Task: estimate the LDA result for a (11-20)-oriented surface of wurtzite aluminium phosphide (space group P63mc, #186) (3.9 Å film) (remark: doubtful: it includes the strain energy of another functional's geometry).
Answer: surface energy γ 0.91 J m⁻²

Task: estimate the optB88-vdW result for a (11-20)-oriented surface of WC-type niobium mononitride (space group P-6m2, #187) (8.8 Å film).
Answer: computed band gap 0.00 eV
Experimentally, bulk NbN (δ, cubic, Fm-3m) has a band gap of 0 eV (a metal, no gap).

Task: estimate the PBEsol result for a (100)-oriented surface of Ti2GaSeS2 (space group C2, #5) (3.5 Å film).
Answer: average distance from each atom to its closest neighbor 2.440 Å, z_max − z_min of the slab's atomic positions 3.006 Å and separation of the closest pair of atoms 2.368 Å

Q: What does rev-vdW-DF2 give for molybdic oxide-II?
A: The computed widest band gap in the vicinity of the Fermi level is 1.759 eV and the computed HOMO-LUMO energy gap ΔEHL is 1.759 eV.
In experiments on MoO3 (orthorhombic alpha-MoO3, Pnma), the band gap is 3.2 eV.

Task: estimate the rev-vdW-DF2 result for the (100) surface of MnP-type PtGe (space group Pnma) (11.5 Å film) (remark: doubtful: it includes the strain energy of another functional's geometry).
Answer: surface energy γ 1.47 J m⁻²

Q: What does r2SCAN give for Ba6N2AsP (space group Fm-3m, #225)?
A: The heat of formation is -0.91 eV atom⁻¹.

Task: estimate the PBE+D3(BJ) result for a freestanding sheet of InGaSSe (space group P3m1, #156) (1 layer).
Answer: conduction band minimum below the vacuum level 4.48 eV

Task: estimate the rVV10 result for a freestanding sheet of 3R-molybdenum(IV) sulfide (3 layers) (remark: doubtful).
Answer: valence band maximum below the vacuum level 5.44 eV
Measurements on MoS2 (2H monolayer, P63/mmc) find an ionisation energy of 6.02 eV (monolayer, UPS).